First-principles data

Calculations on Cd3PbSSe3 in Pmm2 with DFT-LDA yield a V/N of 28.8 A^3/atom.

With DD-r2SCANH+SOC, we obtain for SnHf2S2Se4 in P3m1 (+2% strain along [11-20], no Poisson relaxation) a theoretical energy band gap of 1.13 eV.

With r2SCAN meta-GGA, we obtain for AlIn2Sc2N5 in C2/m an effective mass of electrons of 0.55 m_e.

With LAK, we obtain for 3C-SiC in F-43m a V/N of 10.4 A^3/atom. Experimentally, it has a volume of 10.35 Å³/atom (diffraction).

Calculations on HgCa2O3 in R-3m with DFT (PBEsol) yield a C13 of 60.33 GPa, a C33 of 245.0 GPa, a C44 of 3.86 GPa and a Poisson's ratio (Hill) of 0.396.

With r2SCAN meta-GGA, we obtain for PtHf in P4/nmm a V/N of 18.9 A^3/atom. As measured, PtHf (Pm-3m) has a volume of 16.85 Å³/atom (diffraction).

Calculations on AlAsO4 in I4_1/amd with r2SCAN+D4 yield an effective mass of electrons of 0.35 m_e.

With MACE-MPA-0 (machine-learned potential), we obtain for Nb3Co2Cu in P-3m1 (-2% uniaxial strain along [11-20]) a softest optical mode frequency at q = 0 (negative if unstable) of 97.81 cm-1.

With HISS+SOC, we obtain for AlSc2N3 in Cmcm a theoretical energy band gap of 2.07 eV.

With HSE06 hybrid DFT, we obtain for Zn3S2Te in P3m1 (-1.5% biaxial strain parallel to (0001), zero out-of-plane strain) a theoretical energy band gap of 1.26 eV.

With PET-OMat-S (machine-learned potential), we obtain for Zn3Be2Se3TeS in Cm (remark: without LO-TO splitting) a highest optical phonon frequency at Γ of 516 cm-1.

Calculations on MnCaF6 in R-3 (-3% strain applied along the [0001] axis) with DFT (PBEsol) yield a theoretical energy band gap of 2.42 eV.

With HSE06 hybrid DFT, we obtain for GaAs in P4_2/mnm ((001)-plane biaxial strain: +1.2%) a strain perpendicular to the (001) plane of -0.603 %.

Calculations on Ag2Cu2Ca in I4/mmm with r2SCAN meta-GGA yield a (ρλ)_c of 11.85 10⁻¹⁶ Ω m².

With DFT (PBEsol), we obtain for Ga2GeSe in I-42d (6 GPa) a softest optical mode frequency at q = 0 (negative if unstable) of 48.81 cm-1.

With r2SCAN meta-GGA, we obtain for NbYO4 in I4_1/amd a hole effective mass (harmonic mean over directions) of 1.539 m_e and an energy difference ΔE with respect to the I41/a phase of 117.1 meV per atom.